With rev-vdW-DF2, we obtain for a nanosheet of yellow TlI (1-layer slab) a calculated smallest direct gap of 2.721 eV. In the lab, bulk TlI (Cmcm) shows a band gap of 2.8 eV. With HSE06@PBE, we obtain for a nanosheet of CdBrI (No. 156) (number of layers: 2) a calculated smallest direct gap of 3.071 eV. Calculations on ZB GaAs with LDA yield a volume of 22.5 Å³/atom. In the lab, it shows a volume of 22.59 Å³/atom (diffraction). With GGA-PBE, we obtain for a Si-for-As substitution in zinc-blende InAs (No. 216) (substitution level 1/16) a lattice constant a of 6.167 Å, a mean distance from the doped site to its 4 nearest neighbours of 2.594 Å and a change in volume per atom of -0.297 %. With LDA, we obtain for Hf4C3N (No. 221) a density of states within about 0.4 eV of the Fermi level of 0.198 states/eV per atom. With GGA-PBEsol, we obtain for SrHfO3 (Pnma) a lattice constant a of 5.766 Å, a lattice constant b of 8.114 Å, a lattice constant c of 5.735 Å, a density of 7.775 g/cm³, a mean distance to the nearest neighbour of 2.159 Å and a shortest distance between two atoms of 2.070 Å. In experiments on SrHfO3 (Pnma), a = 4.069 Å (perovskite, pseudocubic one-formula cell, on the paper's own axes) and the density is 7.6 g/cm³ (orthorhombic perovskite). Calculations on AuCuIn8 intermetallic (No. 21) with PET-MAD-S 1.6 (machine-learned potential) yield a formation energy of -0.09 eV/atom. With HSEsol, we obtain for the (110) surface of ZnTe (F-43m) (13.1 Å film) an ionization energy of 5.79 eV. Experiment gives it an ionisation energy of 5.76 eV ((110) face). Calculations on a neutral O vacancy in zirconium oxide ZrO2 (No. 137) (24 atoms per supercell) with r²SCAN yield a calculated widest gap near the Fermi level of 2.989 eV and a calculated gap between filled and empty levels of 1.332 eV. Experiment gives undoped ZrO2 (tetragonal, P42/nmc) a band gap of 5.8 eV. Calculations on a nanosheet of MoSSe (No. 164) (number of layers: 3) with vdW-DF-cx (remark: doubtful) yield an ionization energy of 4.74 eV. Calculations on a neutral Nb vacancy (next to 6 Br) in NbPBr (No. 187) (referenced to the elemental phases, 24 atoms per supercell, biaxial ε∥ = -0.75% in (0001)) with r²SCAN+rVV10 (remark: doubtful: it includes the strain energy of another functional's geometry) yield a formation energy of 0.50 eV. Calculations on SnSi5 (I-4m2) with GGA-PBEsol yield a volume of 22.1 Å³/atom.